DFT results

Formula	Symmetry	System	Theory	Cell volume per atom [Å³/atom]	expt.
ScTlMo2O8	P-3m1, no. 164	uniaxial strain ε = +1.2% along [0001]	PBEsol	18.0	-
ordered W0.75Mo0.25O3	I4mm, no. 107	-	PET-OMat-S (machine-learned potential)	14.3	-
simple cubic Sb	-	at 6 GPa	rSCAN	27.1	Sb (Pm-3m) at ambient pressure: volume = 31.55 Å³/atom (diffraction)
cubic SrTiO3	Pm-3m	+1.2% uniaxial strain along [111]	PET-OMat-S (machine-learned potential)	12.3	unstrained SrTiO3 (Pm-3m): volume = 11.85 Å³/atom (diffraction)
Mg3ZnS4	Pm-3m	-	PBE	17.5	-
NbTa3	P2/m	-	PET-OMAD-S (machine-learned potential)	17.6	-
SnO2	P3221, no. 154	-	PET-OMat-S (machine-learned potential)	18.0	SnO2 (P42/mnm): volume = 11.91 Å³/atom (diffraction)
YAl3N4	Cmmm, no. 65	-	MACE-MPA-0 (machine-learned potential)	10.1	-
ZrTiSi4	C2/m	+1% biaxial strain in the (010) plane	PET-MAD-S 1.6 (machine-learned potential)	15.7	-
In3GaP4	P-43m	-	PET-OMat-S (machine-learned potential)	25.0	-
GaInPSb	R3m	-0.8% uniaxial strain along [0001]	revPBE+D3	27.3	-
LaAg2In	Fm-3m	+1.5% biaxial strain in the (110) plane	PBEsol	22.7	unstrained LaAg2In (Fm-3m): volume = 22.90 Å³/atom (diffraction)